{"formula": "Ga2LaPd", "sg": "Cmcm", "xc": "PET-MAD-S 1.6 (machine-learned potential)", "compression modulus [GPa]": 71}
{"formula": "Cl6Cs2NaYb", "sg": "Fm-3m", "xc": "r²SCAN+rVV10", "effective mass of electrons [mₑ]": 1.12}
{"formula": "MgHf4N5", "sg": "Immm", "case": "on the lattice of MgTi4N5", "xc": "MS-PBEl", "density of states within about 0.2 eV of the Fermi energy [states/eV per atom]": 0.176}
{"formula": "Ga4NSb3", "sg": "P3m1", "xc": "PET-OMAD-S (machine-learned potential)", "volume per atom [Å^3/atom]": 24.0}
{"formula": "In2Pu", "sg": "P6/mmm", "xc": "WC", "remark": "not the ground state", "net magnetic moment μ [Bohr magnetons per atom]": 1.91}
{"formula": "AlAu5Mn", "sg": "P4/mmm", "xc": "PBEsol", "enthalpy of formation [eV atom⁻¹]": -0.12}
{"formula": "Ru4SiV2Zn", "sg": "P4/nmm", "case": "+4.5% biaxial strain in the (100) plane, other dimensions held", "xc": "SG4", "density of states within about 0.4 eV of the Fermi energy [states/eV per atom]": 0.449}
{"formula": "NaCdAsO4", "sg": "I-4", "case": "on the lattice of NaZnAsO4", "xc": "PBEsol", "single-crystal elastic constant C44 [GPa]": 18.59}
{"formula": "orthorhombic lanthanum tantalate", "xc": "HSE06", "computed electronic band gap [eV]": 4.97}
{"formula": "NaSr2Fe2N3", "sg": "C2/c", "case": "-4.5% uniaxial strain along [100], other dimensions held", "xc": "PBEsol+DMFT", "highest long-lived on-site d-electron moment in the paramagnetic (PM) phase [Bohr magnetons]": 2.346, "largest instantaneous d-electron local moment [Bohr magnetons]": 2.663}
{"formula": "Ga3In5SSe7", "sg": "P3m1", "case": "+2.4% biaxial strain in the (0001) plane, other dimensions held", "xc": "HSE06+D3", "⟨dNN⟩ [angstrom]": 2.582, "minimum first-shell distance around Se [angstrom]": 2.531, "distance from selenium to the furthest atom in its first coordination sphere [angstrom]": 2.632}
{"formula": "SrAgZn", "sg": "P-62m", "xc": "HSE12s", "computed electronic band gap [eV]": 0.00}
{"formula": "Cr4PdAlS8", "sg": "F-43m", "case": "spins up-up-down-down", "xc": "WC", "maximum site-projected spin moment [Bohr magnetons]": 2.506, "magnetic energy difference ΔE vs. the FM-start calculation [meV per Cr atom]": 32.70}
{"formula": "AlCoPtTi", "sg": "P4_222", "xc": "r2SCAN", "density of states within about 0.4 eV of the Fermi energy [states/eV per atom]": 0.845}
{"formula": "BiPSSr4", "sg": "I4mm", "case": "at 2 GPa", "xc": "PBEsol+D3(BJ)", "directionally averaged hole effective mass (harmonic mean) [mₑ]": 0.420}
{"formula": "C4H8N2O2Se", "sg": "P-1", "xc": "PET-MAD-S 1.6+D3(BJ) (machine-learned potential)", "volume per atom [Å^3/atom]": 9.7}
{"formula": "AuMg2Pt9", "sg": "P4/mmm", "xc": "r²SCAN+SOC", "computed electronic band gap [eV]": 0.00}
{"formula": "C3Sn2", "sg": "R3m", "case": "at 2 GPa", "xc": "WC", "density of states within about 0.2 eV of the Fermi energy [states/eV per atom]": 0.170}
{"formula": "Ba2O6PbTi", "sg": "P4/mmm", "xc": "MACE-MPA-0 (machine-learned potential)", "enthalpy of formation [eV atom⁻¹]": -2.49}
{"formula": "Cu3Pt", "sg": "P4/nmm", "case": "+2.4% biaxial strain in the (001) plane", "xc": "PET-MAD-S 1.6 (machine-learned potential)", "total energy per atom referenced to zero strain [meV/atom]": 3.287, "average of the two in-plane principal stresses (tension taken as positive) [GPa]": 1.454}
{"formula": "NaMg2AlSeS3", "sg": "Cm", "case": "+2% biaxial strain in the (010) plane, other dimensions held", "xc": "HSE06", "effective mass of electrons [mₑ]": 0.26}
{"formula": "CaCl4K2", "sg": "I4/mmm", "xc": "HSE06", "computed electronic band gap [eV]": 6.05}
{"formula": "ordered Cd0.25Zn0.75O", "sg": "R-3m", "case": "+1% biaxial strain in the (0001) plane", "measured": "Cd0.25Zn0.75O (alloy, P63mc): band gap 2.46 eV (film, near-band-edge luminescence)", "xc": "r2SCAN", "computed minimum direct band gap [eV]": 0.880}
{"formula": "Mn2SbZn5", "sg": "I4mm", "xc": "PBEsol", "remark": "not the ground state", "volume per atom [Å^3/atom]": 15.5}